According to r2SCAN meta-GGA, CdHgSe2Te2Zn2 (space group Cm, #8) has a mh* (harmonic average over directions) of 0.177 m₀, a highest Γ-point phonon frequency of the simulation cell of 205.6 cm⁻¹ and a mixing energy relative to CdHgZn2Te4 and CdHgZn2Se4 in the Cm structure of 12.70 meV/atom.

At the HSE06 hybrid DFT level, AsBeNa (space group P4/nmm, #129) (remark: doubtful) shows an electron effective mass of 0.45 m₀.

According to HSE06 hybrid DFT, Ag2BeO4Sn (space group I-4, #82) (remark: doubtful: it includes the strain energy of another functional's geometry) has a formation enthalpy of -1.21 eV/atom.

According to HSE06 hybrid DFT, FeGe (space group Pm-3m, #221) has a D(E) averaged from about 0.4 eV below to about 0.4 eV above EF of 0.137 states/eV per atom and a highest Γ-point phonon frequency of the simulation cell of 313.4 cm⁻¹.

At the DFT (PBEsol) level, KLiBe2As2 (space group P-3m1) shows an electron effective mass of 0.43 m₀.

According to r²SCAN+SOC, Sr2FeNbO6 (space group Fm-3m) (remark: not the ground state) has a calculated band-gap energy of 0.81 eV. In the lab, Sr2FeNbO6 (Fm-3m) shows a band gap of 2.06 eV (cubic double perovskite).

According to TPSS, AlLi5O4 (space group P2/m, #10) has an average volume per atom of 7.9 Å³/atom. As measured, AlLi5O4 (Pmmn) has a volume of 9.36 Å³/atom (diffraction).

According to HSE06+D3, rhombohedral Se (space group R-3, #148) (at p = 2 GPa) has a lowest q = 0 optical phonon frequency ν_opt (minus sign if imaginary) of 80.92 cm⁻¹.

At the DFT (PBEsol) level, ScAl2N3 (space group Imm2) shows an aggregate shear-wave velocity VS of 4.664 km/s and a θD from the mean sound velocity of 686.0 K.

At the rev-vdW-DF2 level, SSe5Sn3 (space group P3m1, #156) shows an electron effective mass of 0.27 m₀.

According to DFT (PBEsol), HfLaMg6 (space group P4/mmm, #123) has an intrinsic resistivity at 300 K of 31.3 μΩ cm.

At the r2SCAN meta-GGA level, AgC3Cu2N3S3 (space group Cm, #8) shows an electron effective mass of 0.62 m₀.